According to PBE, the (110) surface of L10 CoPt [P4/mmm] (5.6 Å film) has a density of states within about 0.2 eV of the Fermi level of 1.549 states/eV per atom, a spin polarisation near the Fermi level of -67.91 % and a largest spin moment on one atom of 2.041 μB.

According to PBEsol, Pd$_\text{Ni}$ in NiSi$_{4}$Ti [R$\bar{3}$m] (1 in 4) has a substitution energy of 0.7 eV.

According to r2SCAN, a neutral Mo vacancy in Zr2NbMoN4 [Pmm2] (32-atom cell, from the pure elements) has a formation energy of 0.3 eV.

According to GW (G0W0@PBE), Al$_{2}$GaN$_{4}$Sc [Pm] has a calculated band gap of 4.4 eV.

At the PBE level, Hf$_{2}$NbO$_{8}$W [P1] shows a mean distance from Nb to its 7 nearest neighbours of 2.120 Å.

Experiment gives bulk Al (phase not stated) a band gap of 0 eV (a metal, no gap). According to r2SCAN, dhcp aluminum (0001) [P6$_{3}$/mmc] (16.5 Å film) has a calculated band gap of 0.0 eV.

At the PBEsol level, zincblende beryllium telluride (110) (11.9 Å film) shows a mean distance to the nearest neighbour of 2.396 Å, a distance between the film's outermost nuclei of 10.26 Å and a shortest distance between two atoms of 2.365 Å.

Measurements on ZnRh2O4 (Fd-3m) find a volume of 11.12 Å³/atom (diffraction). According to SevenNet-l3i5 (machine-learned potential), spinel zinc rhodium oxide has a volume of 12 Å³ per atom.

According to MACE-MPA-0 (machine-learned potential), Cd$_\text{Al}$ in AlCNbW [P6$_{3}$mc] (1 in 8) has a substitution energy of 1.1 eV.

At the SCAN level, neutral C$_\text{i}$ in S$_{3}$TeTi$_{4}$ [P$\bar{6}$m2] (32-atom cell) shows a density of states within about 0.4 eV of the Fermi level of 0.691 states/eV per atom.

At the PBE+D3(BJ) level, a sheet of Cu2TeS2Se2 [Fmm2] (2 layers) shows a cleavage energy of 0.4 J/m².

According to PBEsol, Co$_\text{Cu}$ in CuNaO [I4/mmm] (1 in 12) (remark: doubtful) has a net spin moment of the cell of 2 μB.